First-principles data

| compound | space group | system | expt. | functional | remark | calculated bandgap [eV] |
|---|---|---|---|---|---|---|
| ordered In0.5Ga0.5N | P-3m1 | - | In0.5Ga0.5N (alloy, wurtzite, P63mc): band gap = 1.75 eV (film, 295 K, optical absorption) | HISS | - | 2.22 |
| NbZrW2C4 | P2/m | - | - | r2SCAN+SOC | - | 0.00 |
| Na2BrI | R-3m | - | - | HSEsol | - | 4.28 |
| TaIrGe | P-42m | - | TaIrGe (cubic half-Heusler (LiAlSi-type), F-43m): band gap = 1.64 eV (ceramic, 300 K, UV-vis diffuse reflectance) | GAM | - | 0.00 |
| TiHfN2 | R-3m | at 2 GPa | - | TM | - | 0.00 |
| ordered GaTe0.375Se0.625 | P3m1 | under biaxial strain of +1.5% in the (0001) plane | - | HSE06@PBE | - | 0.74 |
| LiRuS3 | R-3 | - | - | HSE03 | - | 0.00 |
| Au2ZnSiS4 | Pc | - | - | HSE06 hybrid DFT | - | 2.79 |
| RhPS | Pmn21 | - | - | sX-LDA | - | 0.93 |
| Rb2MgBr2Cl2 | I4/mmm | - | - | HSE06 hybrid DFT | - | 5.52 |
| GaAl7P2As6 | Pm | under biaxial strain of +2% in the (100) plane | - | HSE06 hybrid DFT | - | 1.92 |
| Ca3P2 | P63/mmc | - | - | GLLB-SC | - | 3.59 |
| MgCdY6In4 | P4/mmm | - | - | HSE06 hybrid DFT | - | 0.00 |
| zirconium monosulfide | P4/nmm | uniaxially strained by +2% along [100], zero transverse strain | unstrained ZrS (NaCl type, Fm-3m): band gap = 0 eV (a metal, no gap) | HSE06 hybrid DFT | - | 0.00 |
| LuTaO4 | Cmc21 | +3% uniaxial strain along [001], other dimensions held | - | LAK | - | 4.20 |
| MgScInSiO6 | R3 | with the lattice vectors of MgAlInSiO6 | - | HSE06 hybrid DFT | - | 5.56 |
| SrGa4Ge3 | P4/mmm | - | - | rev-vdW-DF2 | - | 0.00 |
| CaCoGe | P4/nmm | at 3 gigapascals | - | r2SCAN meta-GGA | - | 0.00 |
| lead molybdate | I41/a | at 16 gigapascals | - | r2SCAN meta-GGA | - | 1.90 |
| PtTaNbTe6 | Cm | +3% biaxial strain in the (001) plane | - | HSE12s | - | 0.00 |
| K2NiPbO4 | P2/m | spins ferromagnetic | - | HSE06 hybrid DFT | - | 2.28 |
| Zn2Co | C2/m | - | - | GGA-PBEsol | doubtful: it relaxed to a cell whose proportions differ from the given one's by over 8% | 0.00 |
| HfSn2S2Te2Se2 | C2/m | with the lattice vectors of TiSn2S2Te2Se2 | - | r2SCAN+D3(BJ) | - | 0.00 |
| VPt2Al4 | R-3m | +3% uniaxial deformation along [1-100] | - | HSE06 hybrid DFT | not the ground state | 0.00 |
| Ir3RuO8 | Immm | - | - | HSE06 hybrid DFT | - | 0.00 |
| Ag2HgSiSe3Te | Cm | under biaxial strain of -0.75% in the (010) plane | - | HSE12s | - | 0.89 |
| AuSn2Sb3 | Cm | - | - | optPBE-vdW | - | 0.00 |
| bcc strontium | - | under biaxial strain of +1.5% in the (111) plane | unstrained Sr (phase not stated): band gap = 0 eV (metallic, no gap) | r2SCAN+rVV10 | - | 0.00 |
| ordered Sc0.25Al0.75N | P-43m | - | - | HSE06 hybrid DFT | - | 4.49 |
| Pb3Nb2SnO9 | P-3m1 | - | - | HSE06 hybrid DFT | - | 0.00 |
| KMgIrCl6 | P312 | with the lattice vectors of RbMgIrCl6 | - | GGA-PBEsol | - | 2.19 |
| Na2MgSiS4 | I-42m | on the lattice of Na2MgGeS4 | - | TASK | - | 4.93 |